Simulation summary

At the DFT (LDA) level, the (110) surface of Sc4RhPd3 (space group P4/mmm) (film 9.1 angstroms in thickness) shows a calculated bandgap of 0.00 eV. At the DFT-HSE06 level, the (110) surface of SrCa2Al (space group P4/mmm) (film 8.0 angstroms in thickness) shows a calculated bandgap of 0.00 eV. Measurements on LaAlO3 (R-3c) find a band gap of 5.6 eV (perovskite). At the DFT (LDA) level, rhombohedral LaAlO3 (space group R-3c) shows a calculated bandgap of 3.92 eV. At the HSE12s level, the (100) surface of YMn2PN (space group Cmcm) (3.6 Å film) shows a calculated bandgap of 0.00 eV. In the lab, bulk SnSe (orthorhombic GeS type, Pnma) shows a band gap of 0.9 eV. At the PBEsol+SOC level, the (110) surface of NaCl-type SnSe (film 14.7 angstroms in thickness) shows a calculated bandgap of 0.00 eV. At the DFT-HSE06 level, the (100) surface of ScW (space group P4/nmm) (11.2 Å film) shows a calculated bandgap of 0.00 eV. According to r²SCAN+D3(BJ), InGaSe2 (space group Pmm2) has a calculated bandgap of 1.06 eV. Experiment gives bulk AgCd (Pm-3m) a band gap of 0 eV (metallic, no gap). According to DFT-PBEsol, the (110) surface of AgCd (space group Pm-3m) (film 7.0 angstroms in thickness) has a calculated bandgap of 0.00 eV.